Computed values

## Nd2O2S (01-11)/SnO2 (100) heterointerface
r²SCAN+rVV10 with HSE06 band edges results
remark: 4f levels left out
valence-band offset (Nd2O2S minus SnO2): 2.26 eV
conduction-band offset (Nd2O2S minus SnO2): 3.29 eV

## film of La2GeI2 (0001) on hexagonal ZnS (0001)A [4H polytype]
r²SCAN+rVV10 results
work of separation: 0.307 J m⁻²
minimum distance across the interface d_min: 2.62 Å
interface dipole: 0.312 eV

## film of Al (100) on Rb2HgO2 (001), coincidence cell 2
r²SCAN+rVV10 results
minimum distance across the interface d_min: 3.73 Å
interface dipole: 1.36 eV

## CuGa3As2Te2 in P-4m2
r2SCAN results
r2SCAN-calculated ε_inf: 12.58

## P-4m2 CdZnTe2(112) [zincblende (110)] on F-43m ZnTe(110)
r²SCAN+rVV10 results
work of separation: 0.839 J m⁻²
minimum distance across the interface d_min: 2.62 Å
interface dipole: -0.0132 eV

## cubic VTa3C4 in Pm-3m
r2SCAN results
volume: 10.8 Å^3/atom

## AlxGa1−xAs (x = 0.9375)/Si1−xGex (x = 0.96875), pseudomorphic on Ge(110)
HSE06 with spin–orbit coupling results
remark: this method failed a lab check: barrier for electrons
conduction-band offset (Si0.03125Ge0.96875 minus Al0.9375Ga0.0625As): -0.0451 eV

## film of AlInAs2 (100) [zincblende (110)] on CaSnF6 (01-12)
r²SCAN+rVV10 results
work of separation: 0.705 J m⁻²
minimum distance across the interface d_min: 1.85 Å
interface dipole: 0.822 eV

## Ru (0001) deposited on ε-TaN-type TaN (11−20)
r²SCAN+rVV10 results
work of separation: 3.14 J m⁻²
W_ad (capped at 2γ_metal): 3.14 J m⁻²
Young's contact angle: 91.9 degrees
interface distance d_int: 1.89 Å

## GaP (110)/RbErO2 (10-14) heterointerface
r²SCAN+rVV10 with HSE06 band edges results
remark: 4f levels left out
valence-band offset (GaP minus RbErO2): 0.783 eV
conduction-band offset (GaP minus RbErO2): -2.09 eV

## film of TiRu (110) on RbDyO2 (10-14)
r²SCAN+rVV10 results
remark: this method failed a lab check: work of separation
work of separation: 1.30 J m⁻²

## Bi (01-12) contact to Li2CN2 (101)
r²SCAN+rVV10 with HSE06 band edges results
remark: this method failed a lab check: a barrier's change between two metals on one substrate
electron injection barrier: 3.25 eV
hole injection barrier: 1.67 eV

## ZnxCd1−xTe (x = 0.3125)/Zn0.3125Cd0.5Mg0.1875Se0.3125Te0.6875, pseudomorphic on Zn0.375Cd0.625Te(001)
HSE06 with spin–orbit coupling results
conduction-band offset (Zn0.3125Cd0.5Mg0.1875Se0.3125Te0.6875 minus Zn0.3125Cd0.6875Te): -0.141 eV
valence-band offset (Zn0.3125Cd0.6875Te minus Zn0.3125Cd0.5Mg0.1875Se0.3125Te0.6875): 0.210 eV
theoretical band gap of Zn0.3125Cd0.6875Te: 1.40 eV
theoretical band gap of Zn0.3125Cd0.5Mg0.1875Se0.3125Te0.6875: 1.47 eV

## film of WSe2 (0001) on ZrSiO4 (100)
r²SCAN+rVV10 results
work of separation: 0.385 J m⁻²
minimum distance across the interface d_min: 3.00 Å
interface dipole: -0.184 eV

## bilayer of TaRuSe4
r²SCAN+rVV10 results
remark: this method failed a lab check: work of separation
work of separation: 0.360 J m⁻²

## Sn (100) deposited on corundum-type Al2O3 (01−12)
r²SCAN+rVV10 with HSE06 band edges results
electron injection barrier: 3.95 eV

## monolayer ZrS2 on VS2
r²SCAN+rVV10 results
ideal work of separation (unrelaxed): 0.265 J m⁻²
vertical distance between the monolayer and the surface: 3.27 Å
WF of the contact: 5.68 eV
change in E_vac after adding the 2D layer: -0.0278 eV

## film of ε-GaSe (0001) on Na2Se (110), coincidence cell 2
r²SCAN+rVV10 results
work of separation: 0.230 J m⁻²
minimum distance across the interface d_min: 3.19 Å
interface dipole: 0.160 eV

## KI (100)/HfO2 (001) [Pbca] heterointerface
r²SCAN+rVV10 with HSE06 band edges results
valence-band offset (KI minus HfO2): 1.93 eV
conduction-band offset (KI minus HfO2): 0.630 eV

## film of Mo (110) on Bi (0001), coincidence cell 3
r²SCAN+rVV10 results
work of separation: 2.09 J m⁻²
minimum distance across the interface d_min: 2.86 Å
interfacial contact potential: 0.528 eV

## film of fcc Co (100) on BaCO3 (101)
r²SCAN+rVV10 results
remark: this method failed a lab check: work of separation
work of separation: 0.596 J m⁻²

## Pd (001) deposited on NaCl (001)
r²SCAN+rVV10 results
remark: this method failed a lab check: a work of adhesion's change between two substrates
work of separation: 0.630 J m⁻²
W_ad (capped at 2γ_metal): 0.633 J m⁻²
Young's contact angle: 134 degrees

## CsPbF3 (110)/tetragonal BaTiO3 (100) heterointerface, coincidence cell 3
r²SCAN+rVV10 with HSE06 band edges results
valence-band offset (CsPbF3 minus BaTiO3): 1.87 eV
conduction-band offset (CsPbF3 minus BaTiO3): 1.35 eV

## film of YSe (100) on Li2Se (110)
r²SCAN+rVV10 results
remark: this method failed a lab check: work of separation
work of separation: 0.812 J m⁻²

## YOBr/HfS3 bilayer
r²SCAN+rVV10 results
binding energy per unit area: 13.2 meV Å⁻²
vertical distance between the layers: 3.47 Å
interface dipole: -0.0320 eV

## Au (110) contact to CuAlTe2 (110)
r²SCAN+rVV10 with HSE06 band edges results
remark: this method failed a lab check: a barrier's change between two metals on one substrate
electron injection barrier: 1.49 eV
hole injection barrier: 0.624 eV

## I-42m V3S(100) on Fm-3m LaSb(100)
r²SCAN+rVV10 results
work of separation: 2.15 J m⁻²
minimum distance across the interface d_min: 2.71 Å
interfacial contact potential: -0.301 eV

## hexagonal YSi2 (10-11) contact to Si3Ge (112) [diamond structure (110)]
r²SCAN+rVV10 with HSE06 band edges results
remark: this method failed a lab check: a barrier's change between two metals on one substrate
electron injection barrier: 0.537 eV
hole injection barrier: 0.288 eV

## rhombohedral V2Ba3O8 in R-3m
r2SCAN results
volume: 15.9 Å^3/atom
observed: volume = 15.79 Å³/atom (diffraction)

## amorphous BaO on GaN
r2SCAN results
remark: a learned potential made the glass
dielectric film density: 5.06 g/cm³
optical permittivity of the dielectric: 3.62

## hexagonal GaRhZr in P-62m
r2SCAN results
volume: 16.9 Å^3/atom

## film of Al (111) on KAlF4 (102), coincidence cell 3
r²SCAN+rVV10 results
minimum distance across the interface d_min: 1.99 Å
interface dipole: 1.45 eV